DFT results

tetragonal ordered CsSn<sub>0.5</sub>Ge<sub>0.5</sub>I<sub>3</sub> (P4/m)
functional: GGA-PBE
remark: doubtful: it includes the strain energy of another functional's geometry
ΔE<sub>f</sub>: -1.0 eV/atom

rhombohedral scandium aluminate (R3c)
functional: SevenNet-l3i5+D3(BJ) (machine-learned potential)
V/N: 10 A^3/atom
measured: ScAlO3 (Pnma): volume 9.30 Å³/atom (293 K, diffraction)

Au3Ag3Sn2 (Pm)
functional: PET-OMat-S (machine-learned potential)
wavenumber of the lowest-lying optical phonon at the Brillouin zone centre (negative if imaginary): 12.44 1/cm

hexagonal titanium orthosilicate (P-6m2), +1% uniaxial strain along [11-20]
functional: DFT-LDA
E<sub>strained</sub> − E<sub>unstrained</sub>: 0.474 meV atom⁻¹
applied uniaxial stress (σ > 0 for tension): 0.761 GPa

WMoS2Se2 (P3m1), -3% biaxial strain in the (0001) plane
functional: DFT-LDA
V/N: 17 A^3/atom

orthorhombic Br1 Cr1 Mg1 P1 (Pmm2)
functional: HSE
net magnetization: 1.0 Bohr magnetons per atom

monoclinic Mo1 S8 Sn3 (Pm)
functional: rev-vdW-DF2
ΔE<sub>f</sub>: -0.5 eV/atom

orthorhombic ordered GaP<sub>0.25</sub>As<sub>0.75</sub> (Amm2)
functional: GGA-PBE
calculated minimum direct band gap: 0.437 eV
measured: GaP0.25As0.75 (alloy, F-43m): band gap 1.72 eV (film, photoluminescence)

cubic perovskite BTO
functional: HSE03
calculated band gap E<sub>g</sub>: 3.0 eV
measured: band gap 3.41 eV (thermal gap from high-temperature equilibrium conductivity (above 600 C), conductivity minimum vs PO2)

tetragonal Co3 Cu1 Ni4 (P4mm)
functional: PET-OMat-S (machine-learned potential)
ΔE<sub>f</sub>: 0.0 eV/atom

orthorhombic ordered Ge<sub>0.5</sub>Si<sub>0.5</sub>O<sub>2</sub> (Cmmm), +2% uniaxial strain along [100]
functional: rigid-ion Morse (force field)
E<sub>strained</sub> − E<sub>unstrained</sub>: 3.584 meV atom⁻¹
applied uniaxial stress (σ > 0 for tension): 6.322 GPa

trigonal lead metaantimonate (P-31m), at 1.5 GPa
functional: SevenNet-l3i5 (machine-learned potential)
V/N: 15 A^3/atom
measured: PbSb2O6 (P-31m) at ambient pressure: volume 14.49 Å³/atom (diffraction)

tetragonal Lu2 Mg1 O4 (I4/mmm)
functional: GGA-PBE
V/N: 12 A^3/atom

monoclinic Ag1 Co1 Cu2 (C2/m)
functional: EAM (force field)
Voigt–Reuss–Hill shear modulus: 29.60 GPa
VRH-averaged elastic modulus E: 82.31 GPa
polycrystalline Poisson's ratio ν (Hill average): 0.391
isotropic aggregate V<sub>P</sub>: 4.243 km/s
transverse sound velocity v<sub>t</sub> of the polycrystalline aggregate: 1.798 km/s
Debye temperature (elastic): 255.3 K

cubic Al1 Bi1 O6 Pb2 (Fm-3m), at 12 GPa
functional: GGA-PBEsol
average electron effective mass: 0.26 m_0

CuAu-ordered In<sub>0.5</sub>Ga<sub>0.5</sub>Sb, -1.6% uniaxial strain along [100]
functional: GGA-PBEsol
E<sub>strained</sub> − E<sub>unstrained</sub>: 1.624 meV atom⁻¹
applied uniaxial stress (σ > 0 for tension): -1.057 GPa

Mo2CuAl5 (P4/mmm)
functional: PET-MAD-S 1.6 (machine-learned potential)
ΔE<sub>f</sub>: -0.3 eV/atom

perovskite sodium antimonate (Pnma), started as Pnma
functional: BLYP
calculated band gap E<sub>g</sub>: 1.6 eV
measured: NaSbO3 (ilmenite, R-3): band gap 3.6 eV

WTiO4 (Cmmm)
functional: CHGNet 0.3.0 (machine-learned potential)
remark: doubtful: it relaxed to a cell whose proportions differ from the given one's by over 8%
wavenumber of the lowest-lying optical phonon at the Brillouin zone centre (negative if imaginary): -185.8 1/cm

C1 I1 Y1, two-dimensional crystal, +1.5% uniaxial strain along a shortest lattice vector
functional: GGA-PBEsol
lattice parameter a: 3.893 angstrom
b: 7.154 angstrom
average nearest-neighbour interatomic distance: 2.240 angstrom
separation of the outermost nuclei along the surface normal: 6.880 angstrom
shortest C–neighbor distance in the first coordination shell: 1.326 angstrom
longest C bond length in the first coordination shell: 1.326 angstrom

trigonal As1 B4 P1 Sb2 (P3m1)
functional: GGA-PBE
ΔE<sub>f</sub>: 0.2 eV/atom

rhombohedral ordered In<sub>0.4</sub>Ga<sub>0.6</sub>As (R3m), on the lattice of In2Ga3Sb5
functional: r²SCAN
average nearest-neighbour interatomic distance: 2.684 angstrom
mean bond length between the As site and its 4 nearest neighbours: 2.733 angstrom

orthorhombic Hf1 O8 V3 (Immm)
functional: BLYP
electronic density of states near the Fermi level (within about 0.4 eV): 0.500 states/eV per atom
spin polarization near the Fermi level: 93.14 %
maximum site-projected spin moment: 1.048 μ_B

LiSi2N3 (Cmc21), +2.25% shear strain between [100] and [001]
functional: PBEsol+D3
calculated minimum direct band gap: 5.601 eV